Calculated properties

orthorhombic Sc2Te2Se (Pbcn, #60) / r²SCAN+rVV10 / magnetic moment 0.0 μB per atom
Fe2GaC (P63/mmc) / r2SCAN / magnetic moment 0.0 μB per atom
tetragonal Mn2GaBi (P4/nmm, #129) / r²SCAN with spin-orbit coupling, self-consistent / self-consistent anisotropy constant K in r2SCAN 26.54 MJ/m³ / self-consistent anisotropy energy per magnetic atom in r2SCAN 6.748 meV
tetragonal TiGaSn (P4/nmm, #129) / r2SCAN / density 6.81 g/cm³ / energy above competing phases 50 meV/atom / cohesive energy 3.92 eV/atom / states at Fermi level 0.57 per eV per atom
monoclinic Ru2IrO5 (C2/m, #12) / r2SCAN / density 8.95 g/cm³ / energy above competing phases 87 meV/atom / cohesive energy 5.23 eV/atom / states at Fermi level 0.47 per eV per atom
monoclinic BeB10C4 (C2, #5) / r2SCAN / magnetic moment 0.0 μB per atom
tetragonal VPdZn6 (P4/mmm, #123) / PBEsol / density 8.29 g/cm³ / energy above competing phases 86 meV/atom / states at Fermi level 0.40 per eV per atom
triclinic Co2As2O7 (P1, #1) / r²SCAN+U / volume 12 Å³ per atom; vs observed: Co2As2O7 (P-1): volume 11.81 Å³/atom (295 K, diffraction)
orthorhombic NiFe2O4 (Ima2, #46) / r²SCAN+U / density 5.28 g/cm³ / energy above competing phases 28 meV/atom; vs observed: NiFe2O4 (spinel, Fd-3m): density 5.38 g/cm³ (X-ray density)
orthorhombic Mg2TaO4 (Imm2, #44) / r2SCAN / volume 11 Å³ per atom
Li4Mg2ZnNb2S9 (C2/m) / r2SCAN / formation energy -1.3 eV per atom
TiTcO4 (P21/c) / r²SCAN+U / lead of the best altermagnetic order over the best other -10.0 meV per magnetic atom
orthorhombic ZrSn2O6 (Pca2_1, #29) / r²SCAN+rVV10 / density 6.55 g/cm³ / energy above competing phases 26 meV/atom / cohesive energy 5.88 eV/atom
monoclinic Fe2TiO5 (C2, #5) / r²SCAN+U / largest atomic moment 3.91 μB / magnetisation 0.00 T / lead of parallel spins over the best other order -181 meV per magnetic atom
orthorhombic CsFeO2 (Pna2_1, #33) / r²SCAN+U / computed least direct gap 3.24 eV
monoclinic CuTcO3 (Cc, #9) / r²SCAN+U / magnetic moment 0.0 μB per atom